Calculated properties

gallium selenide (GaSe), nanosheet by PBEsol => lattice parameter along the a axis 3.753 Å, average nearest-neighbor distance 2.455 Å, out-of-plane distance between the outermost atoms 4.811 Å
tetragonal Ta2Co (I4/mcm, No. 140) by PBE => lattice parameter along the a axis 6.126 Å, lattice constant c 4.976 Å, mass per unit volume 14.97 g/cm^3, average nearest-neighbor distance 2.572 Å, minimum first-shell coordination distance d_min of Co 2.488 Å, d_max from Co to its first coordination shell 2.614 Å; vs observed: a = 6.116, c = 4.969 Å (diffraction)
rhombohedral InBAsSb (R3m, No. 160), under 1 GPa by PBEsol => lattice parameter along the a axis 3.301 Å, lattice constant c 25.99 Å, mass per unit volume 6.544 g/cm^3, average nearest-neighbor distance 2.284 Å
tetragonal TiMoRu2 (P4/mmm, No. 123), +1% strain applied along the [001] axis by PBE => lattice parameter along the a axis 2.979 Å, lattice constant c 6.652 Å, mass per unit volume 9.732 g/cm^3, average nearest-neighbor distance 2.651 Å, minimum first-shell coordination distance d_min of Mo 2.754 Å, d_max from Mo to its first coordination shell 3.326 Å